Simulation summary

When ordered Sc0.25Al0.25In0.5N (P2/m) (1/1 superlattice) is calculated with PET-OMat-S (machine-learned potential), the formation energy is -0.6 eV atom⁻¹.
When ordered Sn0.5Si0.25Ge0.25 (P2/m) (1/1 superlattice) is calculated with SCAN (remark: doubtful: it includes the strain energy of another functional's geometry), the formation energy is 0.2 eV atom⁻¹.
We ran TPSS on Au2AlPbO4 (P-3m1) (1/1 superlattice) (remark: doubtful: it includes the strain energy of another functional's geometry) and found that its formation energy is -1.1 eV atom⁻¹.
We ran PBE on K2AgP (Cmcm) and found that its formation energy is -0.4 eV atom⁻¹.
We ran r2SCAN on PdPtGeSi (Pm) (1/1 superlattice) (remark: doubtful: it includes the strain energy of another functional's geometry) and found that its formation energy is -0.5 eV atom⁻¹.
We ran PET-OMat-S (machine-learned potential) on wurtzite AlAs (P6_3mc) and found that its formation energy is -0.5 eV atom⁻¹. As measured, AlAs (F-43m) has a formation enthalpy of -120 kJ/mol (298 K, thermochemical tables).
We ran PET-OMat-S (machine-learned potential) on CrFeCN (P3m1) (4/4 superlattice) and found that its formation energy is 0.0 eV atom⁻¹.
When IrNi3 (R-3m) is calculated with PET-OMat-S (machine-learned potential), the formation energy is 0.1 eV atom⁻¹.
We ran SevenNet-l3i5 (machine-learned potential) on ordered HfSi0.5Ge0.5O4 (Cmmm) (2/2 superlattice) and found that its formation energy is -2.7 eV atom⁻¹.
When HfNbCN (R3m) is calculated with PET-OMat-S (machine-learned potential), the formation energy is -1.1 eV atom⁻¹.
We ran PBEsol+D3(BJ) on InGaSb2 (P3m1) (1 + 1 superlattice) (remark: doubtful: it includes the strain energy of another functional's geometry) and found that its formation energy is 0.0 eV atom⁻¹.
When Ru2RhNiAl4 (Pmm2) is calculated with WC (remark: doubtful: it includes the strain energy of another functional's geometry), the formation energy is -0.8 eV atom⁻¹.
We ran PBEsol on SbNbCS (Imm2) and found that its formation energy is -0.1 eV atom⁻¹.
We ran PBEsol on ordered Pb2CSi0.5Ge0.5 (Pm) (2/2 superlattice) and found that its formation energy is 1.0 eV atom⁻¹.
When In4Al2PNSb4 (P-4m2) (2 + 2 superlattice) is calculated with PBEsol, the formation energy is 0.0 eV atom⁻¹.
We ran PET-OMAD-S (machine-learned potential) on NaAgAuAs (C2/m) (2 + 2 superlattice) (remark: doubtful: it relaxed to a cell whose proportions differ from the given one's by over 8%) and found that its formation energy is -0.1 eV atom⁻¹.
When rutile TiO2 (P4_2/mnm) is calculated with PBEsol, the formation energy is -3.1 eV atom⁻¹. Experiment gives it a formation enthalpy of -945 kJ/mol, or -3.26 eV/atom (rutile, 298 K).
When HfSnGeSiO8 (P2) (2/2 superlattice) is calculated with AM05 (remark: doubtful: it includes the strain energy of another functional's geometry), the formation energy is -2.3 eV atom⁻¹.
We ran PET-OMat-S (machine-learned potential) on Hf2Zr2NbVN6 (P3m1) (2/2 superlattice) and found that its formation energy is -1.5 eV atom⁻¹.
When FeNiB2 (Amm2) is calculated with PBE (remark: doubtful: it includes the strain energy of another functional's geometry), the formation energy is -0.3 eV atom⁻¹.
When GaAlO3 (Cm) is calculated with LAK (remark: doubtful: it includes the strain energy of another functional's geometry), the formation energy is -2.8 eV atom⁻¹.
When ordered Cd0.5Zn0.5Se0.5Te0.25S0.25 (P3m1) (2/2 superlattice) is calculated with PBE (remark: doubtful: it includes the strain energy of another functional's geometry), the formation energy is -0.6 eV atom⁻¹.
When CoNiGe4 (P4/mmm) is calculated with PET-OMat-S (machine-learned potential), the formation energy is -0.2 eV atom⁻¹.
When WN (P6_3/mmc) is calculated with PET-OMat-S (machine-learned potential), the formation energy is -0.3 eV atom⁻¹. As measured, WN (δ, WC-type, P-6m2) has a formation enthalpy of -24.5 kJ/mol (298 K).
We ran PBE+D3(BJ) on a two-dimensional (2D) nanosheet of InBiPBr and found that its formation energy is -0.2 eV atom⁻¹.
We ran PBE+D3(BJ) on CaCdCl4 (C2/m) and found that its formation energy is -1.9 eV atom⁻¹.
When Ti2NiCu (P4/nmm) is calculated with BLYP (remark: doubtful: it includes the strain energy of another functional's geometry), the formation energy is -0.2 eV atom⁻¹.
We ran PBE on α-WO3 (P4/nmm) (remark: doubtful: it includes the strain energy of another functional's geometry) and found that its formation energy is -2.2 eV atom⁻¹. As measured, WO3 (monoclinic, P21/c) has a formation enthalpy of -842.7 kJ/mol (298 K).
We ran PBE on FeCo2BSn (P4/mmm) (remark: doubtful) and found that its formation energy is -0.1 eV atom⁻¹.
When ordered Hg0.5Mg0.5S (P6_3mc) is calculated with PBEsol, the formation energy is -0.8 eV atom⁻¹.
When Fe2NiB3 (Cmcm) is calculated with r2SCAN (remark: doubtful: it includes the strain energy of another functional's geometry), the formation energy is -0.2 eV atom⁻¹.
We ran WC on MoGeSi (Cmmm) (remark: doubtful: it includes the strain energy of another functional's geometry) and found that its formation energy is -0.4 eV atom⁻¹.